Calculated properties

## AgHgS (space group C2/m, No. 12)
HSE06 hybrid DFT results
calculated lowest direct bandgap: 2.31 eV
calculated SOC-corrected band gap: 2.21 eV
mass density: 7.25 g/cm3
energy relative to competing phases: -1 meV/atom

## AgHg2GaSe4 (space group I-42m, No. 121)
HSE06 hybrid DFT results
calculated lowest direct bandgap: 0.55 eV
calculated SOC-corrected band gap: 0.46 eV
mass density: 6.81 g/cm3
energy relative to competing phases: 2 meV/atom

## Mg2In2Se4S (space group P-3m1, No. 164)
r2SCAN meta-GGA results
calculated lowest direct bandgap: 1.25 eV

## KSnO2 (space group P-1, No. 2)
HSE06 hybrid DFT results
calculated lowest direct bandgap: 3.84 eV

## ordered In0.5Ga0.5N (space group Pna21, No. 33)
HSE06 hybrid DFT results
calculated lowest direct bandgap: 1.72 eV
calculated SOC-corrected band gap: 1.72 eV
measured: In0.5Ga0.5N (alloy, wurtzite, P63mc): band gap 1.75 eV (film, 295 K, optical absorption)

## MgPdF6 (space group R-3, No. 148)
HSE06 hybrid DFT results
calculated lowest direct bandgap: 4.22 eV
calculated SOC-corrected band gap: 4.22 eV

## Y3AlO6 (space group Cmc21, No. 36)
HSE06 hybrid DFT results
calculated lowest direct bandgap: 6.22 eV
calculated SOC-corrected band gap: 6.07 eV

## double perovskite barium indium niobate
HSE06 hybrid DFT results
calculated lowest direct bandgap: 5.17 eV
calculated SOC-corrected band gap: 5.12 eV

## Hg2ZnSe2S (space group Cmc21, No. 36)
HSE06 hybrid DFT results
calculated lowest direct bandgap: 0.81 eV

## ZnAlON (space group Pmc21, No. 26)
HSE06 hybrid DFT results
calculated lowest direct bandgap: 3.87 eV

## NaSb3O4Br2 (space group Amm2, No. 38)
HSE06 hybrid DFT results
calculated lowest direct bandgap: 3.48 eV

## ordered Ta0.5Nb0.5O2 (space group P21, No. 4)
HSE06 hybrid DFT results
calculated lowest direct bandgap: 1.57 eV
mass density: 8.03 g/cm3
energy relative to competing phases: 60 meV/atom